{"formula": "NiAs-type AlP", "case": "-1.5% (11-20) biaxial strain", "xc": "HSE06", "density of states within about 0.2 eV of the Fermi level [states/eV per atom]": 0.077, "energy relative to the unstrained cell [meV/atom]": 5.237, "mean in-plane stress, positive in tension [GPa]": -3.594}
{"formula": "TlKIn2O2", "sg": "Cm", "xc": "MGGAC", "density of states within about 0.2 eV of the Fermi level [states/eV per atom]": 0.089}
{"formula": "BaRu2SnO6", "sg": "P4/mmm", "xc": "TASK", "density of states within about 0.2 eV of the Fermi level [states/eV per atom]": 0.260, "spin polarisation near the Fermi level [%]": -42.21, "largest spin moment on one atom [μB]": 1.686}
{"formula": "UPSe", "sg": "P4/nmm", "case": "+0.8% axial strain in the [001] direction", "xc": "PBEsol", "density of states within about 0.2 eV of the Fermi level [states/eV per atom]": 1.942, "spin polarisation near the Fermi level [%]": 80.36, "largest spin moment on one atom [μB]": 1.830, "energy relative to the unstrained cell [meV/atom]": 0.294, "uniaxial stress, positive in tension [GPa]": 0.650, "expt.": "unstrained UPSe (P4/nmm): ordered moment 1.35 μB (for U, 4 K, neutron powder diffraction)"}
{"formula": "InTa3Bi5", "sg": "P6/mmm", "case": "under biaxial strain of -3% in the (10-10) plane, other dimensions fixed", "xc": "MGGAC", "density of states within about 0.2 eV of the Fermi level [states/eV per atom]": 0.509}
{"formula": "CeSF", "sg": "P4/nmm", "xc": "r2SCAN", "density of states within about 0.2 eV of the Fermi level [states/eV per atom]": 1.667, "spin polarisation near the Fermi level [%]": 99.67, "largest spin moment on one atom [μB]": 0.968}
{"formula": "WAs2", "sg": "Cmc21", "xc": "r2SCAN", "density of states within about 0.2 eV of the Fermi level [states/eV per atom]": 0.180}
{"formula": "UAg2", "sg": "Cmcm", "xc": "PBEsol", "density of states within about 0.2 eV of the Fermi level [states/eV per atom]": 2.507, "spin polarisation near the Fermi level [%]": 70.94, "largest spin moment on one atom [μB]": 2.498}
{"formula": "InBi", "sg": "P4/nmm", "case": "+2.4% biaxial strain in the (110) plane", "xc": "PBEsol", "remark": "doubtful: it relaxed to a cell whose proportions differ from the given one's by over 8%", "density of states within about 0.2 eV of the Fermi level [states/eV per atom]": 0.257, "mean Fermi velocity [10⁵ m/s]": 6.255, "energy relative to the unstrained cell [meV/atom]": 6.798, "mean in-plane stress, positive in tension [GPa]": 1.429}
{"formula": "CoNi2Pd", "sg": "P4/mmm", "case": "-1% (001) biaxial strain", "xc": "PBEsol", "density of states within about 0.2 eV of the Fermi level [states/eV per atom]": 1.082, "mean Fermi velocity [10⁵ m/s]": 3.213, "spin polarisation near the Fermi level [%]": -64.85, "largest spin moment on one atom [μB]": 1.754, "magnetocrystalline anisotropy (positive for an easy axis) [meV/atom]": -0.028, "magnetocrystalline anisotropy per volume (positive for an easy axis) [MJ/m³]": -0.396}
{"formula": "CrAu5As", "sg": "P4/mmm", "xc": "r2SCAN", "remark": "not the ground state", "density of states within about 0.2 eV of the Fermi level [states/eV per atom]": 0.434, "spin polarisation near the Fermi level [%]": 12.41, "largest spin moment on one atom [μB]": 3.598}
{"formula": "Ti5RuFe4", "sg": "P4/mmm", "case": "+1.6% axial strain in the [110] direction", "xc": "SCAN", "density of states within about 0.2 eV of the Fermi level [states/eV per atom]": 0.189}
{"formula": "Ti4InSnC2", "sg": "P-6m2", "xc": "HSE06", "density of states within about 0.2 eV of the Fermi level [states/eV per atom]": 0.284, "shear modulus (Hill average) [GPa]": 111.0, "Young's modulus (Hill average) [GPa]": 266.4, "elastic constant C11 [GPa]": 311.5, "elastic constant C12 [GPa]": 84.84, "elastic constant C13 [GPa]": 64.12}
{"formula": "Pt2NbS6", "sg": "C2/m", "xc": "r2SCAN-L", "density of states within about 0.2 eV of the Fermi level [states/eV per atom]": 0.610}
{"formula": "Zn2InP2", "sg": "I4/mmm", "xc": "HSEsol+SOC", "density of states within about 0.2 eV of the Fermi level [states/eV per atom]": 0.331}
{"formula": "AuBi", "sg": "Cmmm", "case": "on the lattice of AuIn", "xc": "LDA", "density of states within about 0.2 eV of the Fermi level [states/eV per atom]": 0.381, "mean Fermi velocity [10⁵ m/s]": 12.02}
{"formula": "Hf2SnS4Te2", "sg": "P3m1", "case": "under biaxial strain of -2.4% in the (0001) plane, other dimensions fixed", "xc": "HSE06+D3(BJ)", "density of states within about 0.2 eV of the Fermi level [states/eV per atom]": 0.162}
{"formula": "Fe8Sn", "sg": "I4/mmm", "xc": "r2SCAN", "density of states within about 0.2 eV of the Fermi level [states/eV per atom]": 0.696, "spin polarisation near the Fermi level [%]": -53.15, "largest spin moment on one atom [μB]": 2.673}
{"formula": "PuSi2", "sg": "P6/mmm", "xc": "rMS-RPBEl", "remark": "not the ground state", "density of states within about 0.2 eV of the Fermi level [states/eV per atom]": 2.357, "mean Fermi velocity [10⁵ m/s]": 1.244, "spin polarisation near the Fermi level [%]": 74.11, "largest spin moment on one atom [μB]": 5.114}
{"formula": "Zr2Ti2C3", "sg": "C2/m", "xc": "r2SCAN", "density of states within about 0.2 eV of the Fermi level [states/eV per atom]": 0.387}
{"formula": "PbSe2", "sg": "Fm-3m", "xc": "SCAN", "density of states within about 0.2 eV of the Fermi level [states/eV per atom]": 1.357, "mean Fermi velocity [10⁵ m/s]": 3.764}
{"formula": "Hf3Ta2N5", "sg": "C2/m", "case": "+1.2% (001) biaxial strain", "xc": "PBEsol", "density of states within about 0.2 eV of the Fermi level [states/eV per atom]": 0.308, "energy relative to the unstrained cell [meV/atom]": 5.342, "mean in-plane stress, positive in tension [GPa]": 6.659}
{"formula": "B2 CoGa", "case": "pressure: 20 GPa", "xc": "HISS", "density of states within about 0.2 eV of the Fermi level [states/eV per atom]": 0.221, "mean Fermi velocity [10⁵ m/s]": 4.228}
{"formula": "Ta2MoTe6", "sg": "C2/m", "xc": "rev-vdW-DF2", "remark": "doubtful", "density of states within about 0.2 eV of the Fermi level [states/eV per atom]": 0.352}